Relaxed structures from a DFT study of Se on Sb's site in GaSb (F-43m)

They can include metastable forms and reference structures, such as a clean host or a free molecule. Learned potentials proposed many of the starting structures, and made any amorphous part.

A periodic cell (Ga27Sb26Se, charge +1), relaxed in r2SCAN+rVV10:
54
Lattice="9.157 0 -9.157 0 9.157 -9.157 9.157 9.157 0" pbc="T T T"
Ga 9.175 9.176 -18.302
Ga 12.197 12.206 -18.303
Se 10.681 10.665 -16.79
Sb 13.737 13.732 -16.768
Sb 16.804 16.797 -16.768
Ga 12.205 9.173 -15.269
Sb 10.668 7.638 -13.747
Sb 7.639 10.668 -13.745
Sb 13.735 10.713 -13.738
Sb 10.71 13.737 -13.735
Sb 16.789 13.747 -13.734
Sb 13.742 16.795 -13.733
Ga 6.107 6.113 -12.21
Ga 9.163 9.162 -12.201
Ga 12.211 12.213 -12.19
Sb 10.664 4.574 -10.683
Sb 7.628 7.64 -10.689
Sb 13.733 7.638 -10.677
Sb 4.568 10.667 -10.675
Sb 10.686 10.684 -10.679
Sb 16.795 10.709 -10.678
Sb 7.634 13.73 -10.681
Sb 13.741 13.747 -10.684
Sb 10.705 16.794 -10.671
Ga 9.155 6.122 -9.165
Ga 6.114 9.162 -9.155
Ga 12.205 9.159 -9.153
Ga 9.158 12.206 -9.158
Ga 15.245 12.208 -9.156
Ga 12.204 15.245 -9.151
Sb 7.633 4.577 -7.657
Sb 4.567 7.638 -7.651
Sb 10.683 7.63 -7.633
Sb 7.637 10.682 -7.631
Sb 13.73 10.683 -7.632
Sb 10.684 13.722 -7.631
Ga 3.054 3.05 -6.103
Ga 9.16 3.063 -6.107
Ga 6.106 6.108 -6.095
Ga 12.216 6.123 -6.105
Ga 9.163 9.159 -6.112
Ga 15.253 9.162 -6.11
Ga 6.126 12.213 -6.106
Ga 9.166 15.247 -6.11
Sb 4.578 4.577 -4.582
Sb 7.638 7.636 -4.587
Sb 10.683 10.682 -4.585
Ga 6.104 3.061 -3.052
Ga 3.069 6.108 -3.051
Ga 9.144 6.108 -3.053
Ga 6.108 9.141 -3.053
Ga 12.206 9.159 -3.064
Ga 9.159 12.21 -3.071
Ga 6.108 6.109 -0.014

A periodic cell (Ga27Sb26Se, charge -1), relaxed in r2SCAN+rVV10:
54
Lattice="9.157 0 -9.157 0 9.157 -9.157 9.157 9.157 0" pbc="T T T"
Ga 9.227 9.184 -18.242
Se 10.683 10.707 -16.781
Sb 13.713 13.725 -16.824
Sb 16.806 16.803 -16.768
Ga 12.124 9.17 -15.351
Ga 9.148 12.134 -15.295
Ga 15.243 12.221 -15.275
Ga 12.211 15.25 -15.267
Ga 9.161 6.101 -15.246
Ga 6.114 9.165 -15.239
Sb 13.706 10.671 -13.771
Sb 10.652 13.729 -13.763
Sb 10.68 7.654 -13.741
Sb 7.636 10.703 -13.721
Sb 16.786 13.725 -13.732
Sb 13.732 16.783 -13.738
Ga 9.168 3.07 -12.185
Ga 6.109 6.106 -12.209
Ga 3.074 9.163 -12.198
Ga 9.148 9.163 -12.207
Ga 12.204 12.223 -12.235
Sb 10.712 4.582 -10.658
Sb 7.644 7.624 -10.677
Sb 13.734 7.628 -10.693
Sb 4.596 10.701 -10.677
Sb 10.69 10.692 -10.688
Sb 16.815 10.679 -10.654
Sb 7.622 13.739 -10.696
Sb 13.741 13.727 -10.687
Sb 10.7 16.802 -10.663
Ga 3.068 6.101 -9.155
Ga 9.164 6.104 -9.151
Ga 6.113 9.162 -9.171
Ga 12.22 9.165 -9.161
Ga 3.02 12.128 -9.161
Ga 9.154 12.219 -9.165
Ga 6.127 3.07 -9.144
Sb 7.655 4.585 -7.604
Sb 10.691 7.643 -7.627
Sb 4.577 7.657 -7.639
Sb 7.634 10.691 -7.63
Sb 13.75 10.689 -7.626
Sb 10.688 13.737 -7.627
Ga 3.057 3.053 -6.098
Ga 6.078 6.107 -6.123
Ga 9.158 9.164 -6.098
Sb 4.582 4.586 -4.576
Sb 7.623 7.627 -4.587
Sb 10.687 10.688 -4.562
Ga 6.093 3.044 -3.064
Ga 3.038 6.107 -3.076
Ga 6.107 9.163 -3.055
Ga 9.16 6.117 -3.044
Ga 6.119 6.117 -0.001

A periodic cell (Ga27Sb26Se, net moment 1 μB), relaxed in r2SCAN+rVV10:
54
Lattice="9.157 0 -9.157 0 9.157 -9.157 9.157 9.157 0" pbc="T T T"
Ga 9.2 9.182 -18.273
Se 10.687 10.685 -16.784
Sb 13.727 13.731 -16.8
Sb 16.805 16.802 -16.767
Ga 6.104 9.162 -15.251
Ga 12.168 9.175 -15.307
Ga 9.157 12.167 -15.278
Sb 13.722 10.697 -13.753
Sb 10.673 7.646 -13.747
Sb 7.635 10.686 -13.731
Sb 10.674 13.733 -13.746
Sb 16.788 13.737 -13.734
Sb 13.735 16.786 -13.737
Ga 9.166 3.064 -12.208
Ga 6.107 6.11 -12.209
Ga 3.063 9.161 -12.211
Ga 9.154 9.161 -12.206
Ga 12.204 12.22 -12.212
Sb 10.692 4.578 -10.672
Sb 7.638 7.629 -10.682
Sb 13.733 7.635 -10.685
Sb 4.584 10.685 -10.68
Sb 10.687 10.686 -10.684
Sb 16.806 10.699 -10.666
Sb 7.629 13.735 -10.687
Sb 13.739 13.738 -10.685
Sb 10.703 16.8 -10.668
Ga 9.16 6.107 -9.156
Ga 6.113 9.161 -9.165
Ga 12.211 9.161 -9.156
Ga 3.036 12.163 -9.155
Ga 9.155 12.209 -9.162
Ga 12.212 15.251 -9.153
Ga 6.106 3.064 -9.149
Sb 7.643 4.579 -7.625
Sb 4.57 7.648 -7.647
Sb 10.687 7.634 -7.63
Sb 7.634 10.685 -7.631
Sb 13.741 10.685 -7.63
Sb 10.686 13.726 -7.63
Ga 3.056 3.048 -6.101
Ga 6.091 6.111 -6.107
Ga 12.211 6.103 -6.106
Ga 9.161 9.161 -6.106
Ga 6.107 12.219 -6.114
Ga 9.163 15.251 -6.103
Sb 4.578 4.58 -4.58
Sb 7.63 7.635 -4.586
Sb 10.684 10.684 -4.573
Ga 6.1 3.052 -3.057
Ga 3.054 6.111 -3.064
Ga 6.107 9.156 -3.053
Ga 9.15 6.116 -3.046
Ga 6.115 6.116 -0.007

A periodic cell (Ga64Sb63Se, charge +1), relaxed in r2SCAN+rVV10:
128
Lattice="-12.2093 0 12.2093 0 12.2093 12.2093 -12.2093 12.2093 0" pbc="T T T"
Ga -6.106 6.103 0.003
Ga -6.107 3.052 3.055
Ga -9.153 6.1 3.056
Ga -3.044 6.096 3.063
Ga -6.112 9.164 3.062
Sb -4.579 4.579 4.579
Sb -7.63 7.631 4.579
Sb -10.703 10.696 4.562
Sb -13.721 13.716 4.563
Ga -6.105 0.002 6.104
Ga -9.155 3.052 6.102
Ga -3.043 3.059 6.097
Ga -12.205 6.102 6.103
Ga -6.102 6.106 6.108
Ga -0.01 6.097 6.098
Ga -15.261 9.157 6.103
Ga -9.146 9.164 6.098
Ga -3.056 9.15 6.107
Ga -12.208 12.208 6.117
Ga -6.111 12.196 6.098
Ga -9.157 15.259 6.122
Sb -7.63 4.578 7.63
Sb -10.682 7.632 7.629
Sb -4.578 7.63 7.631
Sb -13.737 10.683 7.632
Sb -7.63 10.683 7.633
Sb -16.787 13.738 7.631
Sb -10.683 13.735 7.638
Sb -13.735 16.788 7.632
Ga -6.112 3.059 9.166
Ga -15.262 6.104 9.156
Ga -9.145 6.097 9.164
Ga -3.055 6.105 9.154
Ga -18.315 9.156 9.157
Ga -12.206 9.158 9.157
Ga -6.101 9.151 9.153
Ga -0.009 9.164 9.166
Ga -15.26 12.21 9.158
Ga -9.154 12.205 9.161
Ga -3.044 12.196 9.165
Ga -12.211 15.262 9.16
Ga -6.106 15.257 9.158
Ga -9.161 18.311 9.159
Sb -10.705 4.566 10.693
Sb -13.738 7.635 10.68
Sb -7.63 7.633 10.684
Sb -16.786 10.683 10.681
Sb -10.683 10.684 10.683
Sb -4.579 10.681 10.682
Sb -19.855 13.715 10.697
Sb -13.735 13.735 10.683
Sb -7.631 13.736 10.684
Sb -16.787 16.788 10.684
Sb -10.683 16.787 10.684
Sb -13.736 19.84 10.683
Ga -12.21 6.118 12.207
Ga -6.112 6.096 12.2
Ga -15.261 9.157 12.212
Ga -9.156 9.158 12.208
Ga -3.042 9.165 12.201
Ga -24.401 12.226 12.225
Ga -18.301 12.207 12.21
Ga -12.209 12.208 12.209
Ga -6.107 12.204 12.205
Ga -21.379 15.249 12.218
Ga -15.258 15.262 12.207
Ga -9.158 15.259 12.21
Ga -3.071 15.258 12.207
Ga -12.213 18.309 12.206
Ga -9.159 21.346 12.209
Sb -13.725 4.567 13.712
Sb -16.789 7.632 13.736
Sb -10.683 7.636 13.735
Sb -19.856 10.696 13.714
Sb -13.735 10.684 13.735
Sb -7.63 10.685 13.735
Se -22.89 13.725 13.736
Sb -16.781 13.735 13.735
Sb -10.683 13.735 13.735
Sb -4.585 13.735 13.735
Sb -13.734 16.788 13.735
Sb -7.631 16.788 13.735
Sb -16.785 19.842 13.735
Sb -10.683 19.832 13.735
Sb -19.853 16.773 13.756
Sb -13.717 22.908 13.756
Ga -21.379 12.22 15.248
Ga -9.155 6.119 15.262
Ga -12.211 9.158 15.263
Ga -6.105 9.157 15.258
Ga -15.258 12.206 15.264
Ga -9.157 12.208 15.261
Ga -3.067 12.207 15.26
Ga -24.411 15.256 15.252
Ga -18.297 15.26 15.261
Ga -12.208 15.259 15.26
Ga -15.259 18.311 15.257
Ga -12.209 21.346 15.26
Sb -13.734 7.633 16.788
Sb -16.785 10.683 16.788
Sb -10.684 10.685 16.788
Sb -13.734 13.736 16.787
Sb -7.63 13.736 16.788
Sb -19.853 13.757 16.774
Sb -22.87 16.776 16.777
Sb -16.785 16.791 16.789
Sb -10.683 16.788 16.787
Sb -19.837 19.844 16.79
Sb -13.737 19.838 16.789
Sb -16.79 22.892 16.789
Ga -9.16 9.157 18.313
Ga -12.213 12.205 18.312
Ga -15.26 15.256 18.312
Ga -18.314 18.313 18.314
Sb -13.737 10.681 19.839
Sb -16.787 13.737 19.841
Sb -10.683 13.735 19.834
Sb -19.838 16.791 19.843
Sb -13.738 16.792 19.836
Sb -22.892 19.842 19.843
Sb -16.788 19.843 19.84
Sb -19.838 22.892 19.837
Ga -12.21 15.26 21.347
Ga -9.158 12.206 21.35
Sb -13.721 13.757 22.905
Sb -16.791 16.791 22.89
Sb -19.838 19.838 22.89
Sb -22.872 22.907 22.909

A periodic cell (Ga64Sb63Se, net moment 1 μB), relaxed in r2SCAN+rVV10:
128
Lattice="-12.2093 0 12.2093 0 12.2093 12.2093 -12.2093 12.2093 0" pbc="T T T"
Ga -3.058 3.058 0.007
Ga -6.105 6.105 0.002
Ga -12.197 15.22 3.044
Ga -3.065 0.001 3.064
Ga -6.103 3.053 3.059
Ga -9.155 6.1 3.055
Ga -3.049 6.101 3.057
Ga -6.119 9.173 3.052
Sb -4.573 4.577 4.583
Sb -7.632 7.633 4.578
Sb -10.705 10.704 4.56
Sb -13.737 13.731 4.572
Ga -9.151 3.053 6.107
Ga -12.207 6.105 6.104
Ga -6.103 6.104 6.106
Ga -15.263 9.16 6.106
Ga -9.157 9.172 6.091
Ga -3.051 9.158 6.109
Ga -18.31 12.21 6.109
Ga -12.218 12.216 6.112
Ga -15.255 15.259 6.107
Ga -9.168 15.272 6.109
Ga -12.206 18.307 6.105
Sb -7.627 4.577 7.637
Sb -10.684 7.64 7.631
Sb -4.576 7.63 7.633
Sb -13.738 10.686 7.633
Sb -7.633 10.689 7.634
Sb -16.79 13.742 7.629
Sb -10.684 13.739 7.636
Sb -13.737 16.791 7.629
Ga -9.146 0 9.145
Ga -12.202 3.059 9.152
Ga -15.261 6.108 9.157
Ga -9.152 6.1 9.162
Ga -18.313 9.16 9.155
Ga -12.212 9.16 9.159
Ga -6.101 9.158 9.159
Ga -15.266 12.214 9.152
Ga -9.159 12.211 9.162
Ga -3.037 12.208 9.173
Ga -18.312 15.259 9.163
Ga -12.214 15.264 9.157
Ga -6.109 15.264 9.159
Ga -15.258 18.314 9.161
Ga -9.162 18.317 9.154
Ga -12.205 21.378 9.177
Sb -10.683 4.567 10.7
Sb -13.734 7.631 10.685
Sb -7.627 7.631 10.688
Sb -16.785 10.687 10.681
Sb -10.685 10.685 10.687
Sb -4.576 10.686 10.691
Sb -19.846 13.731 10.681
Sb -13.738 13.737 10.68
Sb -7.632 13.739 10.688
Sb -16.79 16.791 10.682
Sb -10.684 16.79 10.681
Sb -13.732 19.843 10.687
Ga -12.205 6.108 12.213
Ga -15.26 9.16 12.207
Ga -9.153 9.159 12.21
Ga -24.381 12.222 12.248
Ga -18.306 12.217 12.201
Ga -12.211 12.213 12.208
Ga -6.108 12.208 12.213
Ga -21.374 15.217 12.224
Ga -15.261 15.264 12.205
Ga -9.16 15.264 12.211
Ga -18.314 18.306 12.213
Ga -12.21 18.311 12.209
Ga -15.242 21.378 12.215
Ga -9.157 21.353 12.204
Sb -13.721 4.568 13.735
Sb -16.788 7.64 13.735
Sb -10.682 7.64 13.736
Sb -19.859 10.704 13.712
Sb -13.732 10.684 13.734
Sb -7.631 10.684 13.741
Se -22.892 13.725 13.736
Sb -16.783 13.739 13.734
Sb -10.682 13.736 13.737
Sb -4.582 13.737 13.738
Sb -19.86 16.782 13.738
Sb -13.737 16.79 13.735
Sb -7.628 16.787 13.737
Sb -10.682 19.838 13.737
Sb -16.788 19.853 13.734
Sb -13.721 22.916 13.758
Ga -21.401 12.229 15.226
Ga -9.157 6.112 15.261
Ga -12.209 9.159 15.266
Ga -15.256 12.211 15.259
Ga -9.154 12.211 15.265
Ga -18.31 15.271 15.25
Ga -12.208 15.264 15.259
Ga -15.265 18.317 15.256
Ga -18.314 21.365 15.265
Ga -12.213 21.353 15.263
Sb -13.731 7.631 16.792
Sb -16.785 10.689 16.786
Sb -10.678 10.684 16.788
Sb -13.731 13.739 16.787
Sb -7.627 13.735 16.792
Sb -19.864 13.761 16.764
Sb -22.89 16.782 16.769
Sb -16.789 16.793 16.787
Sb -10.682 16.787 16.791
Sb -19.841 19.843 16.787
Sb -13.741 19.839 16.791
Sb -16.794 22.892 16.791
Ga -18.328 12.212 18.3
Ga -12.206 12.208 18.311
Ga -15.26 15.264 18.309
Ga -18.315 18.317 18.312
Ga -21.363 21.365 18.314
Sb -13.728 10.687 19.843
Sb -16.786 13.741 19.842
Sb -10.681 13.737 19.837
Sb -19.841 16.794 19.839
Sb -13.736 16.792 19.84
Sb -16.788 19.844 19.84
Sb -22.894 19.853 19.84
Sb -19.837 22.892 19.834
Sb -13.71 13.754 22.919
Sb -16.788 16.792 22.891
Sb -19.837 19.839 22.887
Sb -22.872 22.916 22.907

A periodic cell (Ga27Sb26Se, charge +1), relaxed in HSE06:
54
Lattice="9.157 0 -9.157 0 9.157 -9.157 9.157 9.157 0" pbc="T T T"
Ga 9.175 9.176 -18.302
Ga 12.197 12.206 -18.303
Se 10.681 10.665 -16.79
Sb 13.737 13.732 -16.768
Sb 16.804 16.797 -16.768
Ga 12.205 9.173 -15.269
Sb 10.668 7.638 -13.747
Sb 7.639 10.668 -13.745
Sb 13.735 10.713 -13.738
Sb 10.71 13.737 -13.735
Sb 16.789 13.747 -13.734
Sb 13.742 16.795 -13.733
Ga 6.107 6.113 -12.21
Ga 9.163 9.162 -12.201
Ga 12.211 12.213 -12.19
Sb 10.664 4.574 -10.683
Sb 7.628 7.64 -10.689
Sb 13.733 7.638 -10.677
Sb 4.568 10.667 -10.675
Sb 10.686 10.684 -10.679
Sb 16.795 10.709 -10.678
Sb 7.634 13.73 -10.681
Sb 13.741 13.747 -10.684
Sb 10.705 16.794 -10.671
Ga 9.155 6.122 -9.165
Ga 6.114 9.162 -9.155
Ga 12.205 9.159 -9.153
Ga 9.158 12.206 -9.158
Ga 15.245 12.208 -9.156
Ga 12.204 15.245 -9.151
Sb 7.633 4.577 -7.657
Sb 4.567 7.638 -7.651
Sb 10.683 7.63 -7.633
Sb 7.637 10.682 -7.631
Sb 13.73 10.683 -7.632
Sb 10.684 13.722 -7.631
Ga 3.054 3.05 -6.103
Ga 9.16 3.063 -6.107
Ga 6.106 6.108 -6.095
Ga 12.216 6.123 -6.105
Ga 9.163 9.159 -6.112
Ga 15.253 9.162 -6.11
Ga 6.126 12.213 -6.106
Ga 9.166 15.247 -6.11
Sb 4.578 4.577 -4.582
Sb 7.638 7.636 -4.587
Sb 10.683 10.682 -4.585
Ga 6.104 3.061 -3.052
Ga 3.069 6.108 -3.051
Ga 9.144 6.108 -3.053
Ga 6.108 9.141 -3.053
Ga 12.206 9.159 -3.064
Ga 9.159 12.21 -3.071
Ga 6.108 6.109 -0.014

A periodic cell (Ga27Sb26Se, net moment 1 μB), relaxed in HSE06:
54
Lattice="9.157 0 -9.157 0 9.157 -9.157 9.157 9.157 0" pbc="T T T"
Ga 9.2 9.182 -18.273
Se 10.687 10.685 -16.784
Sb 13.727 13.731 -16.8
Sb 16.805 16.802 -16.767
Ga 6.104 9.162 -15.251
Ga 12.168 9.175 -15.307
Ga 9.157 12.167 -15.278
Sb 13.722 10.697 -13.753
Sb 10.673 7.646 -13.747
Sb 7.635 10.686 -13.731
Sb 10.674 13.733 -13.746
Sb 16.788 13.737 -13.734
Sb 13.735 16.786 -13.737
Ga 9.166 3.064 -12.208
Ga 6.107 6.11 -12.209
Ga 3.063 9.161 -12.211
Ga 9.154 9.161 -12.206
Ga 12.204 12.22 -12.212
Sb 10.692 4.578 -10.672
Sb 7.638 7.629 -10.682
Sb 13.733 7.635 -10.685
Sb 4.584 10.685 -10.68
Sb 10.687 10.686 -10.684
Sb 16.806 10.699 -10.666
Sb 7.629 13.735 -10.687
Sb 13.739 13.738 -10.685
Sb 10.703 16.8 -10.668
Ga 9.16 6.107 -9.156
Ga 6.113 9.161 -9.165
Ga 12.211 9.161 -9.156
Ga 3.036 12.163 -9.155
Ga 9.155 12.209 -9.162
Ga 12.212 15.251 -9.153
Ga 6.106 3.064 -9.149
Sb 7.643 4.579 -7.625
Sb 4.57 7.648 -7.647
Sb 10.687 7.634 -7.63
Sb 7.634 10.685 -7.631
Sb 13.741 10.685 -7.63
Sb 10.686 13.726 -7.63
Ga 3.056 3.048 -6.101
Ga 6.091 6.111 -6.107
Ga 12.211 6.103 -6.106
Ga 9.161 9.161 -6.106
Ga 6.107 12.219 -6.114
Ga 9.163 15.251 -6.103
Sb 4.578 4.58 -4.58
Sb 7.63 7.635 -4.586
Sb 10.684 10.684 -4.573
Ga 6.1 3.052 -3.057
Ga 3.054 6.111 -3.064
Ga 6.107 9.156 -3.053
Ga 9.15 6.116 -3.046
Ga 6.115 6.116 -0.007

A periodic cell (Ga27Sb26Se, charge -1), relaxed in HSE06:
54
Lattice="9.157 0 -9.157 0 9.157 -9.157 9.157 9.157 0" pbc="T T T"
Ga 9.224 9.19 -18.243
Se 10.687 10.707 -16.78
Sb 13.713 13.725 -16.834
Sb 16.808 16.81 -16.77
Ga 12.128 9.169 -15.349
Ga 9.138 12.12 -15.287
Ga 15.24 12.22 -15.279
Ga 12.208 15.239 -15.268
Ga 9.158 6.099 -15.245
Ga 6.114 9.163 -15.235
Sb 13.705 10.675 -13.773
Sb 10.642 13.726 -13.764
Sb 10.681 7.657 -13.746
Sb 7.628 10.704 -13.715
Sb 16.784 13.723 -13.732
Sb 13.729 16.779 -13.741
Ga 9.175 3.071 -12.184
Ga 6.109 6.106 -12.207
Ga 3.078 9.162 -12.197
Ga 9.147 9.161 -12.21
Ga 15.262 9.168 -12.211
Ga 12.199 12.221 -12.237
Ga 9.164 15.275 -12.199
Sb 10.721 4.582 -10.658
Sb 7.646 7.624 -10.675
Sb 13.736 7.632 -10.692
Sb 4.601 10.703 -10.686
Sb 10.686 10.691 -10.689
Sb 16.815 10.687 -10.655
Sb 7.623 13.745 -10.695
Sb 13.74 13.724 -10.689
Sb 10.698 16.81 -10.661
Ga 3.069 6.1 -9.158
Ga 6.111 9.159 -9.172
Ga 12.219 9.164 -9.16
Ga 3.03 12.116 -9.17
Ga 9.154 12.219 -9.165
Ga 6.12 15.275 -9.153
Ga 6.128 3.071 -9.14
Ga 9.167 6.093 -9.148
Sb 7.653 4.585 -7.596
Sb 10.691 7.641 -7.628
Sb 4.573 7.658 -7.64
Sb 7.631 10.69 -7.633
Sb 13.749 10.689 -7.625
Sb 10.688 13.74 -7.629
Ga 3.058 3.053 -6.096
Ga 6.081 6.112 -6.12
Ga 9.159 9.162 -6.099
Sb 4.582 4.592 -4.575
Sb 7.624 7.632 -4.582
Sb 10.688 10.687 -4.563
Ga 6.096 3.046 -3.061
Ga 3.038 6.111 -3.073

A periodic cell (Ga27Sb26Se, charge +1), relaxed in DD-RSH-CAM:
54
Lattice="9.157 0 -9.157 0 9.157 -9.157 9.157 9.157 0" pbc="T T T"
Ga 9.175 9.176 -18.302
Ga 12.197 12.206 -18.303
Se 10.681 10.665 -16.79
Sb 13.737 13.732 -16.768
Sb 16.804 16.797 -16.768
Ga 12.205 9.173 -15.269
Sb 10.668 7.638 -13.747
Sb 7.639 10.668 -13.745
Sb 13.735 10.713 -13.738
Sb 10.71 13.737 -13.735
Sb 16.789 13.747 -13.734
Sb 13.742 16.795 -13.733
Ga 6.107 6.113 -12.21
Ga 9.163 9.162 -12.201
Ga 12.211 12.213 -12.19
Sb 10.664 4.574 -10.683
Sb 7.628 7.64 -10.689
Sb 13.733 7.638 -10.677
Sb 4.568 10.667 -10.675
Sb 10.686 10.684 -10.679
Sb 16.795 10.709 -10.678
Sb 7.634 13.73 -10.681
Sb 13.741 13.747 -10.684
Sb 10.705 16.794 -10.671
Ga 9.155 6.122 -9.165
Ga 6.114 9.162 -9.155
Ga 12.205 9.159 -9.153
Ga 9.158 12.206 -9.158
Ga 15.245 12.208 -9.156
Ga 12.204 15.245 -9.151
Sb 7.633 4.577 -7.657
Sb 4.567 7.638 -7.651
Sb 10.683 7.63 -7.633
Sb 7.637 10.682 -7.631
Sb 13.73 10.683 -7.632
Sb 10.684 13.722 -7.631
Ga 3.054 3.05 -6.103
Ga 9.16 3.063 -6.107
Ga 6.106 6.108 -6.095
Ga 12.216 6.123 -6.105
Ga 9.163 9.159 -6.112
Ga 15.253 9.162 -6.11
Ga 6.126 12.213 -6.106
Ga 9.166 15.247 -6.11
Sb 4.578 4.577 -4.582
Sb 7.638 7.636 -4.587
Sb 10.683 10.682 -4.585
Ga 6.104 3.061 -3.052
Ga 3.069 6.108 -3.051
Ga 9.144 6.108 -3.053
Ga 6.108 9.141 -3.053
Ga 12.206 9.159 -3.064
Ga 9.159 12.21 -3.071
Ga 6.108 6.109 -0.014

A periodic cell (Ga27Sb26Se, net moment 1 μB), relaxed in DD-RSH-CAM:
54
Lattice="9.157 0 -9.157 0 9.157 -9.157 9.157 9.157 0" pbc="T T T"
Ga 9.2 9.182 -18.273
Se 10.687 10.685 -16.784
Sb 13.727 13.731 -16.8
Sb 16.805 16.802 -16.767
Ga 6.104 9.162 -15.251
Ga 12.168 9.175 -15.307
Ga 9.157 12.167 -15.278
Sb 13.722 10.697 -13.753
Sb 10.673 7.646 -13.747
Sb 7.635 10.686 -13.731
Sb 10.674 13.733 -13.746
Sb 16.788 13.737 -13.734
Sb 13.735 16.786 -13.737
Ga 9.166 3.064 -12.208
Ga 6.107 6.11 -12.209
Ga 3.063 9.161 -12.211
Ga 9.154 9.161 -12.206
Ga 12.204 12.22 -12.212
Sb 10.692 4.578 -10.672
Sb 7.638 7.629 -10.682
Sb 13.733 7.635 -10.685
Sb 4.584 10.685 -10.68
Sb 10.687 10.686 -10.684
Sb 16.806 10.699 -10.666
Sb 7.629 13.735 -10.687
Sb 13.739 13.738 -10.685
Sb 10.703 16.8 -10.668
Ga 9.16 6.107 -9.156
Ga 6.113 9.161 -9.165
Ga 12.211 9.161 -9.156
Ga 3.036 12.163 -9.155
Ga 9.155 12.209 -9.162
Ga 12.212 15.251 -9.153
Ga 6.106 3.064 -9.149
Sb 7.643 4.579 -7.625
Sb 4.57 7.648 -7.647
Sb 10.687 7.634 -7.63
Sb 7.634 10.685 -7.631
Sb 13.741 10.685 -7.63
Sb 10.686 13.726 -7.63
Ga 3.056 3.048 -6.101
Ga 6.091 6.111 -6.107
Ga 12.211 6.103 -6.106
Ga 9.161 9.161 -6.106
Ga 6.107 12.219 -6.114
Ga 9.163 15.251 -6.103
Sb 4.578 4.58 -4.58
Sb 7.63 7.635 -4.586
Sb 10.684 10.684 -4.573
Ga 6.1 3.052 -3.057
Ga 3.054 6.111 -3.064
Ga 6.107 9.156 -3.053
Ga 9.15 6.116 -3.046
Ga 6.115 6.116 -0.007

A periodic cell (Ga27Sb26Se, charge -1), relaxed in DD-RSH-CAM:
54
Lattice="9.157 0 -9.157 0 9.157 -9.157 9.157 9.157 0" pbc="T T T"
Ga 15.277 15.276 -18.309
Ga 9.227 9.195 -18.24
Se 10.685 10.706 -16.781
Sb 13.711 13.723 -16.837
Sb 16.812 16.813 -16.772
Ga 12.124 9.176 -15.353
Ga 9.144 12.116 -15.292
Ga 15.238 12.22 -15.279
Ga 12.208 15.237 -15.269
Ga 9.158 6.099 -15.246
Ga 6.115 9.163 -15.237
Sb 13.703 10.672 -13.774
Sb 10.639 13.724 -13.766
Sb 10.683 7.66 -13.75
Sb 7.631 10.705 -13.718
Sb 16.784 13.722 -13.733
Sb 13.728 16.779 -13.742
Ga 9.174 3.071 -12.182
Ga 6.109 6.105 -12.208
Ga 12.194 6.112 -12.23
Ga 3.076 9.161 -12.196
Ga 9.149 9.162 -12.209
Ga 15.262 9.169 -12.212
Ga 12.199 12.222 -12.24
Ga 9.165 15.276 -12.2
Sb 10.724 4.58 -10.656
Sb 7.646 7.623 -10.675
Sb 13.736 7.631 -10.692
Sb 4.598 10.704 -10.683
Sb 10.689 10.693 -10.689
Sb 16.816 10.684 -10.654
Sb 7.623 13.746 -10.695
Sb 13.74 13.723 -10.689
Sb 10.695 16.813 -10.657
Ga 3.069 6.1 -9.158
Ga 6.112 9.16 -9.17
Ga 12.22 9.164 -9.16
Ga 3.025 12.111 -9.164
Ga 9.154 12.219 -9.166
Ga 6.13 3.071 -9.14
Ga 9.169 6.093 -9.146
Sb 7.655 4.583 -7.593
Sb 10.692 7.642 -7.627
Sb 4.569 7.661 -7.638
Sb 7.632 10.691 -7.631
Sb 13.749 10.689 -7.626
Sb 10.688 13.739 -7.629
Ga 3.058 3.052 -6.096
Ga 6.081 6.112 -6.121
Ga 9.159 9.162 -6.098
Sb 4.581 4.592 -4.576
Sb 7.623 7.631 -4.582
Sb 10.687 10.687 -4.562
Ga 6.096 3.046 -3.061
